DFT results

We ran DFT-LDA on a sheet of SnBiSbTe4 in R3m (2 layers) and found that its EA is 4.63 eV.
We ran SCAN on the (010) surface of In2Ga2AlAs5 in Cm (4.1 Å film) and found that its EA is 3.61 eV.
When a (10-10) slab of zinc selenide (approximately 10 Å thick, with Te on the outermost Se sites) is calculated with r²SCAN, the EA is 3.64 eV.
When the (11-20) surface of CdZnS2 in P3m1 (5.9 Å film) is calculated with HSE06@PBE, the EA is 3.60 eV.
When a 2D form of orthorhombic vanadium pentoxide in No. 59 (1-layer-thick film) is calculated with PBE+D3(BJ), the EA is 6.66 eV. Experiment gives V2O5 (Pmmn) an electron affinity of 6.46 eV.
We ran r²SCAN on rhombohedral GeSSeSn(11-20) in No. 160 (film thickness 4.0 Å) and found that its EA is 3.67 eV.
When orthorhombic titanium dioxide(001) in No. 62 (film thickness 13.5 Å) is calculated with r²SCAN, the EA is 3.83 eV. Experimentally, TiO2 (phase not stated) has an electron affinity of 4 eV.
We ran r²SCAN on Zr substituting for Bi (site 2 of 2) in a sheet of Bi2InSbS2Te4 (1 in 4) (remark: doubtful) and found that its EA is 4.81 eV.
When monoclinic AlGa3N3P(010) in No. 8 (film thickness 5.0 Å) is calculated with r2SCAN+rVV10, the EA is 3.86 eV.
We ran WC on trigonal In2NP(11-20) in No. 156 (film thickness 9.5 Å) and found that its EA is 4.73 eV.
When monoclinic Al2As3GaInSb(010) in No. 8 (film thickness 10.4 Å) is calculated with r²SCAN, the EA is 4.16 eV.
We ran HSE on rhombohedral boron subphosphide(0001) in No. 166 (film thickness 7.9 Å) and found that its EA is 3.83 eV.
When rhombohedral C2HfSi(11-20) in No. 160 (film thickness 5.0 Å) is calculated with GGA-PBE, the EA is 3.61 eV.
When trigonal GeMoO6Sr(11-20) in No. 149 (film thickness 7.7 Å) is calculated with GGA-PBE, the EA is 5.72 eV.
When a 2D form of alpha-germanium monosulfide (1-layer-thick film) is calculated with DFT-LDA, the EA is 3.64 eV. In experiments on GeS (Pnma), the electron affinity is 4.11 eV (photoemission ionisation energy minus band gap).
When anticotunnite cesium selenide(001) (film thickness 5.3 Å) is calculated with GGA-PBEsol, the EA is 0.95 eV.